1. InGa2Bi3 (P3m1, No. 156): PET-OMAD-S (machine-learned potential) elastic stiffness coefficient c44 13.44 GPa
2. wurtzite zinc oxide (P63mc, No. 186): SevenNet-0 (machine-learned potential) (remark: without LO-TO splitting) ω_max(Γ) 515 1/cm; vs lab value: highest zone-centre phonon 552 cm⁻¹ (the silent B1 mode, at 10 K, by inelastic neutron scattering, on a single crystal)
3. SiGe (P-6m2, No. 187): r²SCAN a-axis length 3.906 Å, lattice parameter c 6.452 Å, mass density 3.924 g/cm^3, average nearest-neighbor distance 2.380 Å, minimum first-shell distance around Si 2.365 Å, first-shell Si bond distance (max.) 2.396 Å
4. chalcopyrite silver gallium selenide: GGA-PBE mass density 5.395 g/cm^3, average nearest-neighbor distance 2.517 Å, a-axis length 6.048 Å, lattice parameter c 11.29 Å, ⟨dNN⟩ (Se site, 4-fold coordination) 2.566 Å; vs lab value: density 5.71 g/cm³ (single crystal), a = 5.973, c = 10.85 Å (chalcopyrite)
5. Pt2Pd2GeSi3 (Pm, No. 6), -2.4% (001) biaxial strain, out-of-plane dimension fixed: GGA-PBEsol average nearest-neighbor distance 2.409 Å, minimum first-shell distance around Ge 2.453 Å, first-shell Ge bond distance (max.) 2.782 Å
6. NaYCdN2 (P-4m2, No. 115): LDA calculated band gap Eg 0.00 eV
7. Ta5MoN6 (P-6m2, No. 187), (0001)-plane biaxial strain: +2.4%: GGA-PBE electronic DOS in a window of about ±0.4 eV centered on the Fermi energy 0.170 states/eV per atom
8. CuO (P63mc): LDA V/N 10.8 A^3/atom; vs lab value: CuO (C2/c): volume 10.11 Å³/atom (diffraction)
9. 1T-titanium diselenide, (0001)-plane biaxial strain: +1%: vdW-DF-cx V/N 21.9 A^3/atom; vs lab value: unstrained TiSe2 (P-3m1): volume 21.60 Å³/atom (diffraction)
10. MoSi2 (molybdenum disilicide) (P6222, No. 180), fixed TaSi2 cell: GGA-PBEsol average nearest-neighbor distance 2.579 Å, ⟨dNN⟩ (Mo site, 10-fold coordination) 2.688 Å
11. CuAlBr4 (copper(I) tetrabromoaluminate) (Cmmm, No. 65): LDA (remark: doubtful) hole effective mass (harmonic mean over directions) 1.083 m₀
12. SnS2 (tin disulfide) (Fd-3m, No. 227): LDA νH 0.230, speed of sound (longitudinal, polycrystalline) 4.376 km s⁻¹, speed of sound (shear waves, polycrystal) 2.592 km s⁻¹, θD^el 303.6 K
13. TaZn2 (Fd-3m, No. 227): PET-MAD-S 1.6 (machine-learned potential) V/N 14.5 A^3/atom
14. TaW3S4Se4 (P3m1): PBE+D3(BJ) V/N 18.9 A^3/atom
15. Nb3W3Al2 (R32, No. 155): PET-OMAD-S (machine-learned potential) elastic stiffness coefficient c44 100.5 GPa, νH 0.305, speed of sound (longitudinal, polycrystalline) 5.175 km s⁻¹, speed of sound (shear waves, polycrystal) 2.743 km s⁻¹, θD^el 361.9 K
16. zinc-blende gallium arsenide: PET-OMat-S+D3(BJ) (machine-learned potential) shear modulus (VRH average) 39.25 GPa, E_Hill 98.36 GPa, elastic stiffness coefficient c11 102.4 GPa, elastic stiffness coefficient c12 48.42 GPa, elastic stiffness coefficient c44 50.47 GPa, νH 0.253; vs lab value: shear modulus 46.6 GPa, Young's modulus 119 GPa (single crystal), C11 118.1 GPa, C12 53.8 GPa (cubic, single crystal), C44 59.9 GPa (zincblende, single crystal, 77 K), Poisson's ratio 0.24
17. Na2Cu2TeO6 (C2/m, No. 12), uniaxially strained by +1.5% along [001], zero transverse strain: GGA-PBEsol maximum site-projected spin moment 0.542 μB, strain energy 0.890 meV atom⁻¹, σ (uniaxial, tension positive) 1.516 GPa
18. Sn4S5Se3 (Cm, No. 8), under uniaxial strain of -1.2% in the [010] direction: GGA-PBEsol a-axis length 12.87 Å, lattice parameter b 7.327 Å, lattice parameter c 7.466 Å, mass density 5.006 g/cm^3, average nearest-neighbor distance 2.602 Å, minimum first-shell distance around Se 2.681 Å
19. β′-AgZn (Pm-3m, No. 221): r²SCAN electronic DOS in a window of about ±0.2 eV centered on the Fermi energy 0.234 states/eV per atom, mean Fermi velocity ⟨vF⟩ 14.70 10⁵ m/s
20. Mg3CdZn2O6 (Cm, No. 8), under uniaxial strain of -3% in the [010] direction: GGA-PBEsol a-axis length 17.52 Å, lattice parameter b 3.208 Å, lattice parameter c 5.297 Å, mass density 4.598 g/cm^3, average nearest-neighbor distance 1.979 Å, minimum first-shell distance around Zn 1.958 Å
21. rock-salt cesium bromide (Fm-3m, No. 225), (001)-plane biaxial strain: -4.5%: PBE+D4 (remark: without LO-TO splitting) ω_max(Γ) 99 1/cm; vs lab value: unstrained CsBr (Pm-3m): highest zone-centre phonon 76.39 cm⁻¹ (measured phonon dispersion)
22. Ge2SbInTe5 (P3m1), -1.2% biaxial strain in the (0001) plane: GGA-PBEsol electronic DOS in a window of about ±0.4 eV centered on the Fermi energy 0.277 states/eV per atom
23. WReS3Se, atomically thin sheet: rVV10 (remark: doubtful) work function φ 4.24 eV
24. MoSeTe (P-6m2, No. 187): PBE+D3(BJ) elastic stiffness coefficient c13 15.05 GPa, elastic stiffness coefficient c33 69.36 GPa, elastic stiffness coefficient c44 27.01 GPa, νH 0.189